LDA gives Au1 Mn2 Ru1 Sb2 (P-4m2) (uniaxial strain ε = +2% along [110]) a mean density of states in a window of roughly ±0.2 eV centred on EF of 0.457 states/eV per atom, a degree of spin polarisation around EF of 75.46 %, a largest atomic spin magnetic moment of 3.513 μ_B, an energy relative to the unstrained structure of 1.585 meV atom⁻¹ and a uniaxial tensile stress (negative in compression) of 1.334 GPa. r2SCAN+rVV10 gives TaMnSe5 (P21/m) (+0.75% uniaxial strain along [010]) (remark: not the ground state) a computed Eg of 0.00 eV. PET-OMat-S (machine-learned potential) gives Cd3 Se1 Te4 Zn2 (Cm) (at 6 GPa) a volume per atom of 28.6 Å³ per atom. r2SCAN0 gives C7H4BrNS (P2_1) a computed smallest direct gap of 4.309 eV. PET-OMat-S (machine-learned potential) gives NbFe6Ge4Si2 (P6/mmm) a ΔHf of -0.27 eV per atom. rMGGAC predicts that Zr4Te5S (C2/m) has a computed Eg of 0.00 eV. GGA-PBEsol gives strontium orthovanadate (R-3m) (ε_biax = +1.5% in the (0001) plane) (remark: doubtful) a reciprocal of the direction-averaged inverse hole effective mass of 2.127 m₀. r2SCAN+D3(BJ) gives C16H14IN3Te2 (P1) (remark: doubtful) a reciprocal of the direction-averaged inverse hole effective mass of 2.550 m₀. HSE gives MnTiF6 (Fm-3m) (-1% biaxial strain in the (111) plane) a net spin moment of 0.62 μB per atom. PBEsol+DMFT gives B4 Cr1 W3 (Imm2) (uniaxial strain ε = -0.75% along [100]) a computed Eg of 0.00 eV. r2SCAN+rVV10 gives Al1 Hf1 N1 (P4/nmm) a ΔHf of -1.14 eV per atom. GGA-PBEsol predicts that manganese mononitride (I4/mmm) has a mean density of states in a window of roughly ±0.4 eV centred on EF of 0.542 states/eV per atom and a largest atomic spin magnetic moment of 2.758 μ_B. Experimentally, MnN (theta-MnN, tetragonally distorted NaCl type, I4/mmm) has an ordered moment of 3.3 μB (for Mn, 300 K, neutron powder diffraction). GGA-PBEsol gives CsCl-type TiCo an incompressibility of 177 GPa. When it is measured, the bulk modulus is 154 GPa. PBEsol+DMFT predicts that C1 Cr2 Pt1 W1 (P4/mmm) has a largest long-lived d-shell local moment in the paramagnetic state of 0.807 μ_B, a largest instantaneous d-shell magnetic moment of 2.166 μ_B and a mass enhancement m*/m of 1.671. LDA gives hexagonal tungsten monocarbide (P-6m2) a ΔHf of -0.29 eV per atom. Experiment gives it a formation enthalpy of -37.5 kJ/mol, or -0.194 eV/atom (simple hexagonal, 298 K). r²SCAN predicts that Mo1 Ni2 Si2 (I4/mmm) has a mass density of 7.279 g/cm^3, an avg. NN distance rNN of 2.328 Å, an a of 3.453 Å, a lattice constant c of 10.31 Å and a ⟨dNN⟩ (Mo site, 16-fold coordination) of 2.903 Å. GGA-PBEsol predicts that B1 Ni2 Pd1 (Cmcm) (ε_biax = +1% in the (001) plane) has a 589 nm reflectivity of 63.72 %, a refractive index at a wavelength of 589 nm of 2.167, an extinction coefficient k at 589 nm of 3.723, a refractive index at a wavelength of 193 nm of 1.518 and an extinction coefficient k at 193 nm of 1.786. r²SCAN gives MoPd (Pmma) a volume per atom of 15.0 Å³ per atom. GGA-PBEsol predicts that HfZr3Co4Fe4In4 (P-43m) (remark: without LO-TO splitting) has an ω_max(Γ) of 245 cm-1. r²SCAN predicts that MgAg2SnTe3Se (Ama2) has a mass density of 5.328 g/cm^3, an avg. NN distance rNN of 2.687 Å, an a of 8.989 Å, a unit cell dimension b of 8.862 Å and a lattice constant c of 12.84 Å. GGA-PBEsol predicts that Ga1 V1 Zn1 (P6_3/mmc) (at 1.5 GPa) has a volume per atom of 13.7 Å³ per atom. mBJ predicts that Nb1 O16 Sc4 Ta3 (C2) has a computed Eg of 4.29 eV. GGA-PBEsol predicts that Ag1 Cd1 Ga1 Se1 Te2 (Cc) (ε_biax = +1.5% in the (100) plane) has a volume per atom of 29.7 Å³ per atom. GGA-PBEsol gives Co2 Rh3 (Cmmm) (remark: without LO-TO splitting) an ω_max(Γ) of 331 cm-1. PBEsol+DMFT predicts that V2Mn3Al (Cmmm) has a computed Eg of 0.00 eV. HSE gives Se1 Sn3 Te2 (I4/mmm) (at the lattice parameters of Pb3SeTe2) a computed Eg of 0.00 eV. SevenNet-l3i5+D3(BJ) (machine-learned potential) predicts that Ba1 O5 Sr1 Y2 (P-1) (P-1 atomic arrangement with 0% mixed pairs) has a ΔHf of -3.19 eV per atom. PET-OMAD-S (machine-learned potential) gives Al1 Mg4 Se5 (I4/mmm) a polycrystalline shear modulus in the Voigt-Reuss-Hill approximation of 40.12 GPa, an E_VRH of 98.84 GPa, an elastic constant C11 of 114.6 GPa, an elastic constant C12 of 42.21 GPa, an elastic constant C13 of 30.22 GPa and an elastic constant C33 of 118.5 GPa. PBEsol+SOC predicts that Gd1 Pd1 Sn1 (P-62m) has a net spin moment of 2.35 μB per atom. r²SCAN predicts that manganese aluminum (Pm-3m) (ε_biax = +0.5% in the (110) plane) has a volume per atom of 14.0 Å³ per atom. r²SCAN predicts that Ba1 Hf1 O8 Sb2 (C2/m) has an electron effective mass m* of 0.48 m₀. HSE predicts that Sn3Zn3Se5Te (P3m1) has a computed Eg of 0.52 eV.